NbFeSb half-Heusler by DFT-HSE06 → formation energy from the elements -0.03 eV atom⁻¹
cochromite (CoCr2O4) by BLYP → formation energy from the elements -1.82 eV atom⁻¹ [observed: formation enthalpy -1430 kJ/mol (298 K, thermochemical tables)]
B1 YN by DFT-PBEsol → formation energy from the elements -1.85 eV atom⁻¹ [observed: formation enthalpy -71.5 kcal/mol, or -1.55 eV/atom (fcc, 298 K)]
hexagonal rhenium boride (ReB4) (P63/mmc, no. 194) by r2SCAN+D3 → formation energy from the elements -0.22 eV atom⁻¹
orthorhombic Cu3PS4 (Pmn21, no. 31) by DFT-PBEsol → formation energy from the elements -0.33 eV atom⁻¹
cubic chromium carbide (Cr23C6) (Fm-3m, no. 225) by vdW-DF3-opt2 → formation energy from the elements -0.12 eV atom⁻¹ [observed: formation enthalpy -341 kJ/mol (298.15 K, oxygen-saturated carbide, third-law CO equilibrium)]
α-As2Te3 (C2/m) by r2SCAN0 → formation energy from the elements 0.03 eV atom⁻¹ [observed: formation enthalpy -38 kJ/mol]
A15 Zr3Au (Pm-3n, no. 223) by MACE-MPA-0 (a learned potential that was trained on PBE), at its own relaxed structure and not DFT's → formation energy from the elements -0.35 eV atom⁻¹
orthorhombic PbBr2 by DFT-r2SCAN → formation energy from the elements -1.06 eV atom⁻¹ [observed: formation enthalpy -278.7 kJ/mol, or -0.9628 eV/atom (standard enthalpy quoted from a thermochemical table)]
monoclinic barium gallium selenide (BaGa4Se7) (Pc, no. 7) by optB88-vdW → formation energy from the elements -0.89 eV atom⁻¹
chalcopyrite CuGaSe2 by PBE0 → formation energy from the elements -0.65 eV atom⁻¹ [observed: formation enthalpy -316.6 kJ/mol]
CsInCl3 (I4/m) by B3LYP → formation energy from the elements -1.64 eV atom⁻¹
tetragonal CdMoTeO6 (P-421m, no. 113) by PBE+D3 (remark: D3 may have made this false) → formation energy from the elements -1.54 eV atom⁻¹
orthorhombic rhenium boride (Re3B) (Cmcm, no. 63) by r2SCANh → formation energy from the elements -0.25 eV atom⁻¹
La4FeSb2S10 (Pbcm) by DFT-PBEsol → formation energy from the elements -1.46 eV atom⁻¹
CoSb3 skutterudite by RPBE → formation energy from the elements -0.15 eV atom⁻¹ [observed: formation enthalpy -15 kcal/mol (298 K)]
zircon-type ScPO4 (I41/amd) by optB88-vdW → formation energy from the elements -3.11 eV atom⁻¹
Y-124 (Ba2YCu4O8) by r2SCAN+U → formation energy from the elements -1.92 eV atom⁻¹
matlockite-type BaClF (P4/nmm, no. 129) by r2SCAN+rVV10 → formation energy from the elements -3.71 eV atom⁻¹
orthorhombic thallium tantalum sulfide (TlTaS3) (Pnma, no. 62) by DFT-r2SCAN → formation energy from the elements -0.96 eV atom⁻¹
trigonal Ba3Bi2TeO9 (P-3c1, no. 165) by RPBE → formation energy from the elements -1.74 eV atom⁻¹
scheelite-type KIO4 by HSE06, corrected for spin-orbit coupling → formation energy from the elements -0.61 eV atom⁻¹ [observed: formation enthalpy -460.6 kJ/mol (298 K)]
NaAsSe2 (Pbca) by DFT-r2SCAN → formation energy from the elements -0.65 eV atom⁻¹
zircon TbVO4 by MS2 → formation energy from the elements -3.11 eV atom⁻¹
HfRh3 (Pm-3m) by OFR2 → formation energy from the elements -0.74 eV atom⁻¹
AlV4S8 (F-43m) by PBE+D3 → formation energy from the elements -1.04 eV atom⁻¹
cubic AuGa2 intermetallic (Fm-3m, no. 225) by revPBE → formation energy from the elements -0.24 eV atom⁻¹
tetragonal PtHg2 intermetallic (P4/mmm, no. 123) by r2SCAN+rVV10, corrected for spin-orbit coupling → formation energy from the elements -0.11 eV atom⁻¹ [observed: formation enthalpy -5.5 kcal/mol]
orthorhombic Ba2TiGe2O8 (Cmm2, no. 35) by B3LYP → formation energy from the elements -2.69 eV atom⁻¹
B1 BaO by B3LYP → formation energy from the elements -2.75 eV atom⁻¹ [observed: formation enthalpy -553.5 kJ/mol, or -2.868 eV/atom]
monoclinic rhenium silicide (Re4Si7) (Cm, no. 8) by DFT-HSE06 → formation energy from the elements -0.53 eV atom⁻¹
β-NaFeO2-type ZnGeN2 by r2SCAN+D4 → formation energy from the elements -0.40 eV atom⁻¹